| Crystal | Space group | System | Functional | Remark | Result | lab value |
|---|---|---|---|---|---|---|
| Y3IrO6 | R-3 | interstitial Mg | r2SCAN, against HSE06's band edges | - | donor level below the CBM 3.15 eV; acceptor level position above Ev 2.04 eV | - |
| ScNbN2 | P63/mmc | - | HSE06 | - | formation energy -1.8 eV/atom | - |
| thallium indium gallium telluride Tl2InGaTe4 | I-42m, tetragonal | neutral gallium-site vacancy (VGa) | r2SCAN+rVV10 | unsure | total magnetic moment change ΔM upon vacancy formation 0.00 μB | - |
| intermetallic Ti5ZnGa3(10-10) surface | P6_3/mcm, hexagonal | - | r2SCAN | - | hydrogen adsorption energy calculated with the r²SCAN functional -1.26 eV; sulfur adsorption energy calculated with the r²SCAN functional -3.41 eV; E_ads(H) − E_ads(S) (r2SCAN) 2.15 eV | - |
| Th3P4-type La3Te4 | - | - | r2SCAN+rVV10 | - | cell volume per atom 32 Å³/atom | volume 31.88 Å³/atom (diffraction) |
| Cs1 P2 S7 Sc1 | C2, monoclinic | - | HSEsol | - | net magnetization 0.0 μB/atom | - |
| calcium manganese chromium oxide CaMn16Cr7O32 | P1, triclinic | - | HSE06 | - | cell volume per atom 11 Å³/atom | - |
| Ta2Se2S | P21/m | - | r2SCAN | - | calculated energy gap 0.0 eV | - |
| intermetallic NdAu2Sn | P6_3/mmc, hexagonal | - | r2SCAN | - | shear modulus 27 GPa; E 73 GPa | - |
| Cu2 Se2 Sn1 Te2 Zn1(100) surface | C2, monoclinic | - | HSE06, as a correction to r2SCAN+rVV10 | - | HSE06 ionization potential 5.05 eV; EA (HSE06, most stable surface) 4.26 eV | - |
| barium titanium oxide Ba3Ti3O8 | Cmmm, orthorhombic | neutral oxygen-site vacancy (VO) | r2SCAN | - | total magnetic moment change ΔM upon vacancy formation 1.89 μB | - |
| Al1 Cu1 P2 S6 | R3, rhombohedral | - | r2SCAN | or more | mh* along the heaviest direction 50 mₑ | - |
| beryllium cobalt oxide Be31CoO32 | Fmm2, orthorhombic | - | r2SCAN0 | - | cell volume per atom 7 Å³/atom | - |
| zinc-blende boron phosphide | F-43m, cubic | rhodium-on-boron substitution (RhB) | the study of a defect (r2SCAN, against HSE06's band edges) | - | defect formation energy (DFE) with EF at the center of the band gap, under defect-favoring growth conditions 3.24 eV | - |
| LaCo5P3 | Cmcm | face: (0 0 1) | r2SCAN, with faces that a learned potential relaxed and DFT didn't | - | nanoparticle formation energy ΔEf at a size of 5 nm, using slab models relaxed only with a machine-learned interatomic potential -0.500 eV/atom | - |
| B26 Ir1 N27 | Cm, monoclinic | - | r2SCAN+rVV10 | - | net magnetization 0.0 μB/atom | - |